NiAgCu₃ [Imm2, #44]
functional: r²SCAN+rVV10
remark: doubtful: it includes the strain energy of another functional's geometry
formation energy per atom: 0.11 eV atom⁻¹

Cs3RbAg2Bi2 [Pm]
functional: PET-OMat-S+D3(BJ) (machine-learned potential)
remark: without LO-TO splitting
highest-frequency Γ mode without LO–TO splitting: 160 1/cm

Ga₂AlP₂As [P3̄m1, #164]
functional: r²SCAN
calculated band gap Eg: 0.00 eV

2H-Si₀.₅Ge₀.₅
functional: r²SCAN
energy relative to zinc blende: 13.88 meV per atom

ordered In₀.₇₅Al₀.₂₅Bi [P4̄m2, #115]
functional: PET-OMat-S (machine-learned potential)
lowest optical phonon frequency at Γ (imaginary shown as negative): 20.86 1/cm
direction-averaged lattice contribution to the thermal conductivity at 300 K: 5.048 W/mK
lattice thermal conductivity perpendicular to the c axis at 300 K: 5.273 W/mK
lattice thermal conductivity κL along c at 300 K: 4.597 W/mK
mean phonon thermal conductivity κph at 300 K, excluding phonon-isotope scattering: 5.049 W/mK

KNaZr₂O₆ [Cm, #8]
functional: r²SCAN
remark: doubtful: two programs disagree under PBEsol
hole effective mass (harmonic mean over directions): 6.187 m₀

sphalerite (ZnS), -3% uniaxial deformation along [001], cell otherwise fixed
functional: r²SCANh
calculated band gap Eg: 3.46 eV
expt.: unstrained ZnS (sphalerite, F-43m): band gap = 3.6 eV

AgNi₂Ga [P4/mmm, #123]
functional: GGA-PBEsol
near-Fermi-level density of states (DOS, window half-width ≈ 0.2 eV): 0.334 states/eV per atom

Cs₂AuCl [Fm3̄m, #225]
functional: PET-OMat-S (machine-learned potential)
aggregate compressional wave velocity VP: 1.954 km s⁻¹
vt (polycrystal): 1.082 km s⁻¹
ΘD (elastic): 104.9 K

δ-LiAlO₂
functional: GGA-PBEsol
lowest optical phonon frequency at Γ (imaginary shown as negative): 186.5 1/cm
direction-averaged lattice contribution to the thermal conductivity at 300 K: 22.94 W/mK
lattice thermal conductivity perpendicular to the c axis at 300 K: 24.44 W/mK
lattice thermal conductivity κL along c at 300 K: 19.93 W/mK
mean phonon thermal conductivity κph at 300 K, excluding phonon-isotope scattering: 23.09 W/mK
expt.: LiAlO2 (P41212): thermal conductivity = 13.5 W/(m K) (300 K, experimental value quoted from Ortiz et al.)

InAl₂P₃ [Imm2, #44]
functional: GGA-PBEsol
first-shell In bond distance (max.): 2.545 angstrom

α-cristobalite GeO2 [P41212], -1% biaxial strain in the (100) plane
functional: MACE-MPA-0 (machine-learned potential)
volume: 15.8 A^3/atom
expt.: unstrained GeO2 (P42/mnm): volume = 9.20 Å³/atom (diffraction)